HfVO4 (C2/m, #12) was studied in r2SCAN (remark: doubtful), where its reciprocal of the direction-averaged inverse hole effective mass equals 4.133 m₀.

Within PET-OMat-S (machine-learned potential), NpSn3 (Pm-3m, #221) is found to have a mean atomic volume of 25 Å³/atom. Measurements on it find a volume of 24.77 Å³/atom (diffraction).

Within HSE12s, TaSn2S6 (R-3, #148) (+0.75% shear strain between [11-20] and [0001]) is found to have a near-Fermi-level density of states (DOS, window half-width ≈ 0.2 eV) of 0.193 states/eV per atom.

Mg2SiGeO6 (P1, #1) (-0.75% uniaxial strain along [001]) was studied in r2SCAN, where its lattice constant a equals 2.886 Å, its lattice parameter b equals 5.795 Å, its unit-cell edge length c equals 6.684 Å, its ρ_calc equals 3.808 g/cm^3, its average nearest-neighbor distance equals 1.769 Å and its shortest center-to-vertex distance in the Mg coordination polyhedron equals 1.823 Å.

Within r²SCAN+D3(BJ), Pt3PdSe8 (R-3m, #166) is found to have a ΔHf of -0.4 eV per atom.

Within OFR2, CeAu2Si2 (I4/mmm, #139) is found to have a near-Fermi-level density of states (DOS, window half-width ≈ 0.2 eV) of 1.047 states/eV per atom, a near-EF spin polarization of 70.98 % and a maximum spin magnetic moment on a single atom of 0.824 μ_B. When it is measured, the ordered moment is 1.29 μB (for Ce, 5 K, ordered moment of the A-type antiferromagnet).

IrCo5Al6 (Cmmm, #65) was studied in HSE06, where its mean atomic volume equals 12 Å³/atom.

HfZrTa2NbC5 (Imm2, #44) (+3% biaxial strain in the (001) plane, other dimensions held) was studied in LDA, where its calculated electronic band gap equals 0.0 eV.